DFT results

Pb2SnSSe2 [P-3m1], +1% biaxial strain in the (10-10) plane / BEEF-vdW / lowest zone-centre optic mode frequency (negative when imaginary): -45.90 cm-1
ScRbTe2 [R-3m, no. 166] / GGA-PBEsol (remark: without LO-TO splitting) / top zone-centre optical mode: 236 cm-1
arsenic(III) sulfide (As2S3) [Pnma, no. 62], constrained to the Sb2S3 lattice / rVV10 (remark: without LO-TO splitting) / top zone-centre optical mode: 359 cm-1
RuW2Ta [F-43m, no. 216] / GGA-PBEsol (remark: without LO-TO splitting) / top zone-centre optical mode: 196 cm-1
BiY3O4Se2 [Amm2, no. 38] / MACE-MPA-0 (machine-learned potential) / maximum zone-centre phonon frequency ω_max of the modelled cell: 558.7 cm-1 / mixing enthalpy with respect to I4/mmm Bi2O2Se and I4/mmm Y2O2Se: 15.16 meV atom⁻¹
CV2 [P-3m1, no. 164], +2% strain applied along the [0001] axis / SCAN / mean atomic volume: 10.9 A^3/atom [measured: unstrained CV2 (Pbcn): volume 10.99 Å³/atom (diffraction)]
ordered ScAs0.25Sb0.75 [Cmmm, no. 65] / HSE06 hybrid DFT / calculated electronic band gap: 0.00 eV
In3AuP2Se2 [P-4m2, no. 115] / OFR2 / E_form: -0.31 eV/atom